Calculated properties

When Bi<sub>3</sub>SbTe<sub>6</sub> (#6) (under uniaxial strain of +2.4% in the [100] direction, other dimensions fixed) is calculated with rev-vdW-DF2, the E(ε) − E(0) is 4.049 meV/atom and the applied uniaxial stress (σ > 0 for tension) is 1.549 GPa.
When ordered In<sub>0.625</sub>Ga<sub>0.375</sub>Te<sub>0.375</sub>Se<sub>0.625</sub> (#8) (-3% [010] uniaxial strain) is calculated with PBE+D3(BJ), the calculated energy band gap is 0.35 eV.
When unstrained SiC (R3m) is measured, the volume is 10.33 Å³/atom (diffraction). When 4H-silicon carbide (-1% (11-20) biaxial strain) is calculated with MACE-MPA-0 (machine-learned potential), the mean atomic volume is 10.4 Å³ per atom.
When VSnSe<sub>4</sub> (#10) (+2.4% [001] uniaxial strain) is calculated with DFT-LDA, the density of electronic states g(E) within roughly 0.2 eV on either side of the Fermi level is 0.584 states/eV per atom, the electron spin polarization in an energy window around E<sub>F</sub> is 11.01 % and the largest local magnetic moment (spin contribution) is 0.508 Bohr magnetons.
We ran GGA-PBE on OsFeNi<sub>6</sub> (#12) and found that its formation enthalpy is 0.02 eV atom⁻¹.
We ran GGA-PBEsol on W<sub>3</sub>Re (#223) (-1.5% (001) biaxial strain) and found that its theoretical density is 20.04 g/cm^3, its average nearest-neighbor distance is 2.547 Å, its distance from tungsten to the closest atom in its first coordination shell is 2.457 Å, its maximum distance from W to its first-shell neighbors is 3.066 Å and its out-of-plane strain normal to (001) is 0.976 %.
We ran HSE06@PBE on LiH<sub>2</sub>N (#82) (under 2 GPa) and found that its calculated lowest direct band-gap energy E<sub>dir</sub> is 5.288 eV.
We ran GGA-PBE on KEuAu<sub>2</sub>Al<sub>2</sub> (#8) and found that its lattice parameter a is 10.87 Å, its unit-cell parameter b is 4.871 Å, its unit-cell edge length c is 7.621 Å, its theoretical density is 7.275 g/cm^3, its average nearest-neighbor distance is 2.808 Å and its conventional unit cell angle β is 133.7 degrees.
When Ga3Li (Pm-3m) is calculated with PET-OMAD-S (machine-learned potential) (remark: without LO-TO splitting), the highest-frequency Γ mode without LO–TO splitting is 328 cm⁻¹.
We ran GGA-PBE on BiCo<sub>6</sub>InN<sub>2</sub> (#123) and found that its net magnetic moment μ is 0.57 μB per atom.
When ordered Sn<sub>0.5</sub>Si<sub>0.5</sub>O<sub>2</sub> (#5) (+2% [100] uniaxial strain) is calculated with GGA-PBE, the lattice parameter a is 5.425 Å, the unit-cell parameter b is 9.375 Å, the unit-cell edge length c is 9.029 Å, the theoretical density is 3.049 g/cm^3, the average nearest-neighbor distance is 1.708 Å and the distance from silicon to the closest atom in its first coordination shell is 1.622 Å.
When ordered CdS<sub>0.25</sub>Se<sub>0.25</sub>Te<sub>0.5</sub> (#6) (under 0.5 GPa) is calculated with GGA-PBE, the mean atomic volume is 31.6 Å³ per atom.
We ran r²SCAN on WTiO4 (Cmmm) (at 2 GPa) and found that its mean atomic volume is 10.7 Å³ per atom.
When SnWO5 (Pmc21) (-1.6% biaxial strain in the (100) plane) is calculated with GGA-PBE (remark: doubtful), the m<sub>h</sub>* (harmonic average over directions) is 4.029 m_0.
Experimentally, unstrained GeO2 (P3221) has a volume of 13.53 Å³/atom (diffraction). We ran MACE-MPA-0 (machine-learned potential) on alpha-quartz germania (+0.75% [11-20] uniaxial strain) and found that its mean atomic volume is 14.4 Å³ per atom.
We ran PW91 on an isolated sheet of ordered Mo<sub>0.5</sub>W<sub>0.5</sub>Se<sub>2</sub> and found that its calculated lowest direct band-gap energy E<sub>dir</sub> is 1.462 eV.
When MnFePt<sub>3</sub>Ni<sub>3</sub> (#115) is calculated with GGA-PBEsol (remark: doubtful), the electron spin polarization in an energy window around E<sub>F</sub> is -21.99 %.
When ZrWSi<sub>4</sub> (#22) (lattice parameters set to TiWSi<sub>4</sub> values) is calculated with GGA-PBEsol, the density of electronic states g(E) within roughly 0.2 eV on either side of the Fermi level is 0.290 states/eV per atom.
We ran DFT-LDA on InAlS3 (P63/mmc) (+1% uniaxial strain along [11-20]) and found that its E(ε) − E(0) is 0.387 meV/atom and its applied uniaxial stress (σ > 0 for tension) is 0.613 GPa.
When hexagonal tungsten carbide (#187) (-2% (0001) biaxial strain) is calculated with PBEsol+SOC, the density of electronic states g(E) within roughly 0.2 eV on either side of the Fermi level is 0.141 states/eV per atom.
When Au<sub>2</sub>Cu<sub>2</sub>In<sub>3</sub>Sn (#25) (+2% (010) biaxial strain) is calculated with GGA-PBEsol (remark: doubtful), the density of electronic states g(E) within roughly 0.2 eV on either side of the Fermi level is 0.308 states/eV per atom.
We ran GGA-PBE on Y<sub>3</sub>CoSi<sub>3</sub> (#12) and found that its net magnetic moment μ is 0.00 μB per atom.
When Ca2PH (P3m1) is calculated with GGA-PBE (remark: doubtful), the m<sub>h</sub>* (harmonic average over directions) is 1.721 m_0.
We ran PBE+D3 on aluminium arsenate (#82) and found that its calculated energy band gap is 4.56 eV.
As measured, unstrained NaOH (P21/m) has a volume of 10.98 Å³/atom (diffraction). When monoclinic NaOH (P21/m) (-2% uniaxial strain along [100]) is calculated with PET-OMat-S (machine-learned potential), the mean atomic volume is 11.1 Å³ per atom.
We ran optB88-vdW on MoAsI (Pnma) (-1% biaxial strain in the (001) plane) and found that its density of electronic states g(E) within roughly 0.4 eV on either side of the Fermi level is 0.584 states/eV per atom.
We ran r2SCAN+D3(BJ) on ordered InSe<sub>0.25</sub>S<sub>0.75</sub> (#1) (-1.5% (001) biaxial strain) and found that its CBM effective mass is 0.30 m_0.
When CaF2-type cobalt disilicide (under 12 GPa) is calculated with PW91, the density of electronic states g(E) within roughly 0.2 eV on either side of the Fermi level is 0.326 states/eV per atom and the avg. Fermi velocity v<sub>F</sub> is 7.750 10⁵ m/s.
When Sc<sub>2</sub>InN<sub>3</sub> (#139) is calculated with PET-OMat-S (machine-learned potential), the bulk modulus B<sub>0</sub> is 179 GPa.
When Sc2Os3Co2B4 (Pbam) is calculated with GGA-PBE, the largest local magnetic moment (spin contribution) is 0.000 Bohr magnetons.
When MnFCl (#216) is calculated with PET-OMat-S (machine-learned potential) (remark: not the ground state), the mean atomic volume is 16.8 Å³ per atom.
We ran GGA-PBEsol on Sc4IrCuAl2 (R-3m) (-0.5% biaxial strain in the (0001) plane) and found that its density of electronic states g(E) within roughly 0.2 eV on either side of the Fermi level is 0.608 states/eV per atom.